PET-MAD-S 1.6 (machine-learned potential) run on SbO2 in Fm-3m finished: bulk modulus = 198 GPa; vs measured: SbO2 (β): bulk modulus = 105 GPa
PBEsol run on stannite Cu2ZnSnS4 finished: bulk modulus = 80 GPa; vs measured: Cu2ZnSnS4 (ordered kesterite, I-4): bulk modulus = 74 GPa (300 K, high-pressure powder XRD)
SevenNet-l3i5 (machine-learned potential) run on PbGe7 in Pmm2 finished: bulk modulus = 53 GPa
r²SCAN run on face-centered cubic Pt finished: bulk modulus = 266 GPa; vs measured: bulk modulus = 280.1 GPa (single crystal, adiabatic)